{"formula": "SrH₄O₃", "sg": "Pmc2₁", "xc": "optB88-vdW", "volume [Å³/atom]": 9}
{"formula": "S", "sg": "P3221", "xc": "PBE+D3(BJ)", "volume [Å³/atom]": 23, "lab value": "S (Fddd): volume = 26.15 Å³/atom (293 K, diffraction)"}
{"formula": "Ga₂PAs", "sg": "P3m1", "xc": "PBEsol", "volume [Å³/atom]": 21}
{"formula": "CoNi₄Si₁₀", "sg": "Immm", "xc": "GFN1-xTB (tight binding)", "volume [Å³/atom]": 15}
{"formula": "Ni₂AsBr", "sg": "P4̄m2", "case": "+2.4% strain applied along the [100] axis", "xc": "PBEsol", "volume [Å³/atom]": 18}
{"formula": "GeSb₂Se₂Te₂", "sg": "Imm2", "case": "at 2 GPa", "xc": "r²SCAN", "volume [Å³/atom]": 29}
{"formula": "VWO₅", "sg": "I4mm", "xc": "PBE", "volume [Å³/atom]": 17}
{"formula": "InAl₂PAs₂", "sg": "I4̄m2", "case": "at 2 GPa", "xc": "GFN1-xTB (tight binding)", "volume [Å³/atom]": 23}
{"formula": "IrNiCu₄Ga₄", "sg": "P4mm", "xc": "PBEsol", "volume [Å³/atom]": 13}
{"formula": "SrPtAs", "sg": "P6₃/mmc", "case": "-2.4% strain applied along the [11̄00] axis", "xc": "PBE", "volume [Å³/atom]": 24}
{"formula": "HgBa₂CoO₄", "sg": "P4/mmm", "case": "+0.75% strain applied along the [100] axis", "xc": "PBEsol", "volume [Å³/atom]": 18}
{"formula": "InGaSe₂", "sg": "P3m1", "xc": "LDA", "volume [Å³/atom]": 26}
{"formula": "zinc-blende GaAs", "sg": "F-43m", "case": "+1% biaxial strain in the (001) plane", "xc": "GFN1-xTB (tight binding)", "volume [Å³/atom]": 24, "lab value": "unstrained GaAs (F-43m): volume = 22.59 Å³/atom (diffraction)"}
{"formula": "BaErNi₂O₅", "sg": "P4/mmm", "xc": "PBE+U", "volume [Å³/atom]": 13}
{"formula": "InGa6AlN8", "sg": "Cm", "xc": "PET-OMAD-S (machine-learned potential)", "volume [Å³/atom]": 12}
{"formula": "Ti₆NbN₇", "sg": "R3̄m", "xc": "r²SCAN", "volume [Å³/atom]": 10}